Computed values

- Sr₂TiSnO₆ (space group I4/m), +2.4% biaxial strain parallel to (001): GGA-PBE (remark: doubtful) hole effective mass mh* harmonically averaged over directions 1.641 m_e
- Cu₃VSe₂S₂ (space group Cmm2), +1.2% biaxial strain parallel to (010): GGA-PBEsol calculated lowest direct bandgap 1.194 eV
- K3NaS2O8 (space group P-3m1): GGA-PBEsol V/N 14.5 Å³/atom [experiment: volume 14.59 Å³/atom (diffraction)]
- ordered Cs₀.₅Rb₀.₅Fe₂As₂ (space group Cmmm), -1.2% biaxial strain parallel to (100): GGA-PBEsol density of states at the Fermi energy 0.898 states/eV per atom, spin polarization P close to the Fermi level -69.78 %, largest single-site spin moment (m_max) 0.906 μB
- rock-salt SnC: LDA V/N 13.2 Å³/atom
- YTiGe (space group P4/nmm): MACE-MPA-0 (machine-learned potential) V/N 20.9 Å³/atom [experiment: volume 20.85 Å³/atom (diffraction)]
- L12 AuCu₃ (space group Pm-3m), at 12 GPa: PW91 electronic density of states near the Fermi level (within about 0.2 eV) 0.251 states/eV per atom
- ordered Ga₁.₅Al₀.₅O₃ (space group Cm): GGA-PBEsol hole effective mass mh* harmonically averaged over directions 3.986 m_e